{"compound": "ordered Ga0.5Al0.5N", "space_group": "R-3m", "method": "PET-OMat-S (machine-learned potential)", "volume [Å³ per atom]": 9.1}
{"compound": "hydrophilite (CaCl2)", "method": "vdW-DF-C09", "volume [Å³ per atom]": 26.7, "measured": "volume = 28.09 Å³/atom (diffraction)"}
{"compound": "AgCuAl2", "space_group": "R3m", "method": "EAM (force field)", "volume [Å³ per atom]": 15.7}
{"compound": "NbVN2", "space_group": "Pmmn", "method": "MACE-MPA-0 (machine-learned potential)", "volume [Å³ per atom]": 9.8}
{"compound": "LaMn2Li3", "space_group": "P6/mmm", "system": "+1.2% axial strain in the [1-100] direction", "method": "PET-OMat-S (machine-learned potential)", "volume [Å³ per atom]": 20.0}
{"compound": "ordered ZnSe0.5Te0.5", "space_group": "R3m", "system": "(0001)-plane biaxial strain: +1.5%", "method": "r2SCAN", "volume [Å³ per atom]": 25.9}
{"compound": "orthorhombic tridymite (SiO2)", "space_group": "C222_1", "system": "+2% axial strain in the [010] direction", "method": "PBE", "volume [Å³ per atom]": 15.9, "measured": "unstrained SiO2 (C2221): volume = 15.08 Å³/atom (diffraction)"}
{"compound": "Li2AsCl", "space_group": "P-6m2", "system": "at 6 GPa", "method": "PBEsol", "volume [Å³ per atom]": 15.7}
{"compound": "PbGa2ZrO6", "space_group": "R32", "method": "MACE-MPA-0 (machine-learned potential)", "volume [Å³ per atom]": 11.8}
{"compound": "LaAuO2", "space_group": "R-3m", "system": "external pressure of 10 GPa", "method": "revPBE+D3(BJ)", "volume [Å³ per atom]": 17.7}
{"compound": "RbCs3BrICl2", "space_group": "P4/mmm", "method": "PBE", "volume [Å³ per atom]": 49.0}
{"compound": "rhombohedral Bi", "space_group": "R-3m", "method": "PBE", "volume [Å³ per atom]": 36.9, "measured": "volume = 35.38 Å³/atom (diffraction)"}
{"compound": "CoPdSi2", "space_group": "P2_1", "system": "+2.4% axial strain in the [100] direction", "method": "r2SCAN", "volume [Å³ per atom]": 12.3}
{"compound": "Ge6SSe3Te2", "space_group": "C2/m", "system": "external pressure of 3 GPa", "method": "PBEsol", "volume [Å³ per atom]": 21.5}
{"compound": "SnSi3CGe3", "space_group": "Cm", "system": "-1.5% biaxial strain in the (001) plane", "method": "PBE", "volume [Å³ per atom]": 19.6}
{"compound": "Mo6C5", "space_group": "C2/m", "method": "LDA", "volume [Å³ per atom]": 10.9}
{"compound": "galena (PbS)", "space_group": "Fm-3m", "method": "WC", "volume [Å³ per atom]": 25.6, "measured": "volume = 26.15 Å³/atom (diffraction)"}
{"compound": "Zr2CrB2", "space_group": "P4/mbm", "system": "(001)-plane biaxial strain: +2%", "method": "PBE", "remark": "not the ground state", "volume [Å³ per atom]": 13.5}
{"compound": "Na2CoGeO4", "space_group": "Pmn2_1", "system": "spins antiparallel between neighbouring (001) planes", "method": "WC", "volume [Å³ per atom]": 13.4, "measured": "Na2CoGeO4 (Pc): volume = 13.38 Å³/atom (diffraction)"}
{"compound": "NaHfAl4", "space_group": "Pm", "method": "PET-MAD-S 1.6 (machine-learned potential)", "volume [Å³ per atom]": 18.8}
{"compound": "KInSe2", "space_group": "I-42d", "method": "PBE+D3", "volume [Å³ per atom]": 32.2, "measured": "KInSe2 (C2/c): volume = 31.17 Å³/atom (diffraction)"}
{"compound": "TaNbCN", "space_group": "P4/mmm", "system": "+1.5% axial strain in the [001] direction", "method": "SCAN", "volume [Å³ per atom]": 11.1}
{"compound": "Na4AsBr", "space_group": "I4/mmm", "system": "-3% biaxial strain in the (001) plane", "method": "LDA", "volume [Å³ per atom]": 25.2}
{"compound": "ordered Ga0.75Al0.25N", "space_group": "Cm", "system": "(001)-plane biaxial strain: +1%", "method": "GFN1-xTB (tight binding)", "volume [Å³ per atom]": 13.0}
{"compound": "beta-WB", "space_group": "Cmcm", "system": "external pressure of 10 GPa", "method": "PET-MAD-S 1.6 (machine-learned potential)", "volume [Å³ per atom]": 10.0, "measured": "WB (I41/amd) at ambient pressure: volume = 10.27 Å³/atom (diffraction)"}
{"compound": "PbMn3V4O12", "space_group": "Im-3", "method": "MACE-MPA-0 (machine-learned potential)", "volume [Å³ per atom]": 10.9}
{"compound": "Ga3PAs2", "space_group": "Cc", "system": "(010)-plane biaxial strain: +1.5%", "method": "PBEsol", "volume [Å³ per atom]": 22.2}
{"compound": "Rb2Au2I5Cl", "space_group": "Cm", "system": "(100)-plane biaxial strain: -3%", "method": "r2SCAN", "volume [Å³ per atom]": 38.1}
{"compound": "Zr3NbO8", "space_group": "R-3m", "method": "PBEsol", "volume [Å³ per atom]": 10.7}
{"compound": "MgScAlO4", "space_group": "R3m", "system": "(0001)-plane biaxial strain: +0.5%", "method": "PBEsol", "volume [Å³ per atom]": 10.9}
{"compound": "PdPtCo2O4", "space_group": "P2/m", "system": "(010)-plane biaxial strain: +0.75%", "method": "PBE", "volume [Å³ per atom]": 10.6}
{"compound": "SmO", "space_group": "F-43m", "system": "external pressure of 12 GPa", "method": "PET-OMat-S (machine-learned potential)", "volume [Å³ per atom]": 18.4, "measured": "SmO (Fm-3m) at ambient pressure: volume = 15.52 Å³/atom (diffraction)"}